First-principles data

Within r2SCAN, orthorhombic Cr2AgN [Pmmn] (remark: not the ground state) is found to have a DOS within ~0.2 eV of EF of 0.586 states/eV per atom, a spin polarization around the Fermi energy of 8.05 % and a largest atomic spin magnetic moment of 3.161 μ_B.
Within r2SCAN, tetragonal barium iron tantalate (Ba2FeTaO6) [P4/mmm] (lattice parameters set to Sr2FeTaO6 values) (remark: doubtful: the k-mesh, or the interpolation on it, may be too coarse) is found to have a largest atomic spin magnetic moment of 3.961 μ_B.
Within r2SCAN, orthorhombic GaAlB2As4 [Ima2] is found to have an electron effective mass m* of 0.19 m_e.
orthorhombic TaNb2Si6 [C222] was studied in r2SCAN, where its atomic volume equals 15 Å^3/atom.
monoclinic Ni2Co2PtAl5 [C2/m] (lattice parameters set to Ir2Co2PtAl5 values) was studied in r2SCAN, where its DOS within ~0.2 eV of EF equals 0.353 states/eV per atom, its spin polarization around the Fermi energy equals -5.35 % and its largest atomic spin magnetic moment equals 1.139 μ_B.
orthorhombic Pt2Ni3TiAl6 [Amm2] (under uniaxial strain of +1.5% in the [100] direction) was studied in r2SCAN, where its longest Pt bond length in the first coordination shell equals 3.281 Å.
orthorhombic PbCdSe2 [Pmc21] was studied in r2SCAN, where its directional harmonic mean hole mass ⟨1/mh*⟩⁻¹ equals 0.603 m_e and its optical transition energy (median) equals 4.469 eV.
alpha-lead dioxide (under uniaxial strain of -0.8% in the [001] direction) was studied in optPBE-vdW, where its ΔE vs. the undeformed cell equals 0.377 meV/atom and its uniaxial stress (tension positive) equals -0.873 GPa.
Within PBEsol, tetragonal Fe2NiPd [P4/mmm] is found to have an atomic volume of 12 Å^3/atom.
Within PBEsol, BaHfV2O8 [P-3m1] is found to have a minimum optical phonon frequency ω_min at the Γ point (imaginary modes negative) of -25.69 cm⁻¹.
Within LDA, tetragonal HgPb4S3Se2 [I4/mmm] is found to have a formation energy from the elements of -0.6 eV/atom.
Within r2SCAN, monoclinic Ti4Ga2S [C2/m] is found to have a ρ of 5.372 g/cm3, an average nearest-neighbour interatomic distance of 2.379 Å, a lattice parameter a of 10.37 Å, a length of lattice vector b of 3.471 Å, a cell length c of 7.422 Å and a cell angle beta (conventional cell) of 122.8 degrees.
Within GFN1-xTB (tight binding), tetragonal CSi4 [I41/amd] is found to have an atomic volume of 17 Å^3/atom.
Within PET-OMat-S (machine-learned potential), HfVO4 [C2/m] (+1.6% biaxial strain in the (001) plane) is found to have an atomic volume of 14 Å^3/atom.
Within PBEsol0, Cu2CdGeTe4 [C2] (remark: doubtful: it includes the strain energy of another functional's geometry) is found to have a total energy with respect to the I-42m-ordered phase of 18.23 meV/atom.
When unstrained V3Pd (Pm-3n) is measured, the volume is 14.07 Å³/atom (diffraction). A15 V3Pd (under uniaxial strain of +1% in the [111] direction) was studied in r2SCAN, where its atomic volume equals 14 Å^3/atom.
Within PBEsol+D3(BJ), rhombohedral C6H12N3OP [R3m] (under an applied pressure of 4 GPa) is found to have a theoretical smallest valence-to-conduction band gap at the same k-point of 4.022 eV.
Within PBEsol+SOC, cubic Rb2NaSmCl6 [Fm-3m] (remark: doubtful: so small a gap may close between the k-points) is found to have a theoretical band gap Eg of 0.1 eV.
Within EV93, monoclinic Co2AgPd [P21/m] is found to have a magnetic moment per atom of 0.9 μ_B/atom.
Within ADP (force field), hcp copper ((0001) in-plane biaxial strain of +4.5%) is found to have a minimum optical phonon frequency ω_min at the Γ point (imaginary modes negative) of 127.2 cm⁻¹.
Within r2SCAN, orthorhombic Y2GaAl4Si [Amm2] ((001) in-plane biaxial strain of +1.5%) is found to have a DOS within ~0.2 eV of EF of 0.226 states/eV per atom and an average in-plane normal stress (+ tensile, − compressive) of 1.587 GPa.
In the lab, unstrained BN (P63/mmc) shows a volume of 9.04 Å³/atom (diffraction). Within LDA, h-boron nitride ((0001) in-plane biaxial strain of -3%) is found to have an atomic volume of 8 Å^3/atom.
triclinic ZnGa3AsTe4 [P1] was studied in PBEsol, where its directional harmonic mean hole mass ⟨1/mh*⟩⁻¹ equals 0.160 m_e.
Within HSE03, tetragonal Li5HCl4 [I4/mmm] (under uniaxial strain of -1% in the [110] direction) is found to have a theoretical smallest valence-to-conduction band gap at the same k-point of 5.598 eV.